Calculated properties

With rigid-ion Morse (force field), we obtain for Mg3ZnO4 (Pm-3m) a relative energy E_rel (reference: R3m structure) of -51.28 meV atom⁻¹. Calculations on Cd2STe (Cm) (+3% biaxial strain in the (010) plane) with Stillinger-Weber (force field) yield a cell volume per atom of 30.2 Å³ per atom. Experiment gives SbF3 (Ama2) a density of 4.38 g/cm³. With PBE, we obtain for antimony(III) fluoride (Fm-3m) a D_calc of 6.451 g/cc, an average nearest-neighbour interatomic distance of 2.463 Å, an a of 5.688 Å and an average Sb-site bond length (8 nearest neighbors) of 2.463 Å. Calculations on CdZnSiTe4 (Aem2) with PBEsol yield an orientationally averaged effective hole mass (harmonic average) of 0.305 m0 and an energy difference ΔE with respect to the I-4 ordered configuration of 1.496 meV atom⁻¹. With PBE, we obtain for ScAl3O6 (Cm) an orientationally averaged effective hole mass (harmonic average) of 2.422 m0. With r2SCAN, we obtain for Ag2Pb2Ni3O6 (P-31m) a net spin moment of 0.00 μ_B/atom. With PBE, we obtain for ScAgO2 (P6_3/mmc) a cell volume per atom of 14.2 Å³ per atom. With r2SCAN, we obtain for GeSi3O8 (Immm) a formation energy from the elements of -2.59 eV per atom. With PBE, we obtain for RuPt4 (I4/mmm) (+1.5% biaxial strain in the (001) plane) a lattice strain perpendicular to the (001) planes of -1.726 %. In experiments on unstrained Si (4-layer polytype, P63/mmc), the band gap is 1.2 eV (optical transmission). Calculations on hexagonal diamond silicon (+1% strain applied along the [1-100] axis) with PBE0 yield a theoretical band-gap energy of 1.64 eV. With LDA, we obtain for a nanosheet of tin monoselenide (remark: doubtful: the k-points may have missed a band edge, or a crossing of bands) a theoretical E_g (direct) of 0.663 eV. Experiment gives GaAs (F-43m) a volume of 22.59 Å³/atom (diffraction). Calculations on ZB gallium(III) arsenide with PBEsol yield a cell volume per atom of 22.7 Å³ per atom.